Simulation summary

monoclinic MnFe₄Co₃ (Pm), -1% uniaxial strain along [001] by MEAM (force field) -> atomic volume 11.6 Å³/atom
altaite (PbTe), -1.5% biaxial strain in the (110) plane, other dimensions held by PBE0@PBE -> calculated minimum direct energy gap 1.566 eV; vs measured: unstrained PbTe (rocksalt, Fm-3m): smallest direct gap = 0.32 eV (300 K)
YAlN2 (P4/mmm) by LAK -> lowest zone-center optical phonon frequency (negative if imaginary) -333.5 1/cm
monoclinic InGa₃Al₂P₆ (Cm) by MACE-MPA-0 (machine-learned potential) -> formation energy from the elements -0.45 eV atom⁻¹
bixbyite Gd₂O₃ by DFT (PBE) -> directionally averaged hole effective mass (harmonic mean) 1.663 m_e, largest on-site spin moment 6.802 μ_B
K2NaCl3 (P-3m1), +0.75% biaxial strain in the (0001) plane by DFT (PBEsol) (remark: without LO-TO splitting) -> highest optical phonon frequency at Γ 201 1/cm
CoPtPdRu (Pmmm) by DFT (PBE) -> mass density 13.58 g cm⁻³, mean NN distance 2.689 angstrom, a-axis length 3.796 angstrom, unit-cell edge length b 3.808 angstrom, c-axis length 3.904 angstrom, average Ru-site bond length (12 nearest neighbors) 2.713 angstrom
rhombohedral MgCdTe₂ (R3m) by HSE06 hybrid DFT -> calculated minimum direct energy gap 2.046 eV
rhombohedral MgTl₂As₂ (R-3m), on the lattice of MgAl2As2 by r2SCAN meta-GGA -> D(E) averaged from about 0.2 eV below to about 0.2 eV above EF 0.145 states/eV per atom
trigonal YGaInN₃ (P3m1) by r2SCAN+rVV10 (remark: without LO-TO splitting) -> highest optical phonon frequency at Γ 612 1/cm
orthorhombic WMo₃S₈ (Imm2), +5.4% shear strain between [100] and [001] by PBE+D3(BJ) (remark: doubtful) -> average electron effective mass 0.61 m_e
monoclinic Sn₃GeO₄ (Cm) by rVV10 -> atomic volume 17.9 Å³/atom
trigonal NbWSe₄ (P-3m1), on the lattice of NbWS4 by SCAN (remark: doubtful) -> D(E) averaged from about 0.4 eV below to about 0.4 eV above EF 0.379 states/eV per atom
ZrSe3 (P21/m), +2% uniaxial strain along [010] by r2SCAN+D3(BJ) -> atomic volume 24.2 Å³/atom; vs measured: unstrained ZrSe3 (P21/m): volume = 23.74 Å³/atom (diffraction)
CuCl (I41/amd) by MACE-MPA-0 (machine-learned potential) (remark: without LO-TO splitting) -> highest optical phonon frequency at Γ 404 1/cm; vs measured: CuCl (F-43m): highest zone-centre phonon = 166 cm⁻¹ (4.2 K, inelastic neutron scattering)
tetragonal Cd₂ZnTe₃ (I-4m2) by RPBE -> atomic volume 35.1 Å³/atom
orthorhombic TaNbP₂ (Imm2) by r2SCAN meta-GGA -> a-axis length 3.323 angstrom, unit-cell edge length b 3.336 angstrom, c-axis length 11.43 angstrom, mass density 8.800 g cm⁻³, mean NN distance 2.531 angstrom, shortest P nearest-neighbour distance 2.529 angstrom
1H-CaAlSi, +1.5% biaxial strain in the (0001) plane by PBE+rVV10L -> atomic volume 22.6 Å³/atom
trigonal Mg₂Hg₃Zn₃S₈ (P3m1), -1% biaxial strain in the (0001) plane by MACE-MPA-0 (machine-learned potential) -> atomic volume 23.1 Å³/atom
Ti (Fm-3m), +1.6% uniaxial strain along [110] by PET-OMat-S (machine-learned potential) -> atomic volume 17.4 Å³/atom; vs measured: unstrained Ti (P63/mmc): volume = 17.66 Å³/atom (diffraction)
monoclinic B₈N₇P (Pm), -1.6% uniaxial strain along [010] by DFT (PBEsol) -> a-axis length 4.602 angstrom, unit-cell edge length b 2.592 angstrom, c-axis length 8.804 angstrom, mass density 3.460 g cm⁻³, mean NN distance 1.578 angstrom, shortest P nearest-neighbour distance 1.764 angstrom
trigonal InGaSb₂ (P3m1), +3.6% shear strain between [1-100] and [0001] by SevenNet-l3i5 (machine-learned potential) -> E_strain 1.637 meV atom⁻¹, shear stress τ 0.438 GPa
monoclinic AuCu₃Sn₄ (C2/m), -2.25% biaxial strain in the (001) plane by DFT (PBEsol) -> atomic volume 18.8 Å³/atom
trigonal YScInN₃ (P3m1) by WC -> calculated E_gap 1.14 eV
TiSiC2 (P63mc), at 8 GPa by HSEsol -> calculated E_gap 1.56 eV
PtIr3 (P2/m), on the lattice of PtNi3 by DFT (PBE) -> calculated E_gap 0.00 eV
orthorhombic GeSiO₄ (Cmmm), +1% biaxial strain in the (001) plane by GW (G0W0@PBE) -> calculated minimum direct energy gap 5.377 eV
trigonal MgCdZnO₃ (P3m1) by DFT (PBEsol) -> lowest zone-center optical phonon frequency (negative if imaginary) 58.06 1/cm
L10 CoPt (P4/mmm), at 1.5 GPa by MEAM (force field) -> atomic volume 13.4 Å³/atom; vs measured: CoPt (P4/mmm) at ambient pressure: volume = 13.34 Å³/atom (diffraction)
α-Si3N4 (P31c), +1% biaxial strain in the (0001) plane by RPBE -> average electron effective mass 0.71 m_e; vs measured: Si3N4 (amorphous): electron mass = 0.5 m_e (film, approximate value)
orthorhombic Mn₂PtNi₅ (Cmmm), +2% uniaxial strain along [100] by DFT (PBE) -> D(E) averaged from about 0.2 eV below to about 0.2 eV above EF 1.010 states/eV per atom, DOS spin polarization near EF 11.13 %, largest on-site spin moment 3.143 μ_B
tetragonal VGeSi (I4mm) by DFT (PBE) -> mass density 6.038 g cm⁻³, mean NN distance 2.608 angstrom, a-axis length 3.217 angstrom, c-axis length 8.060 angstrom, average V-site bond length (10 nearest neighbors) 2.644 angstrom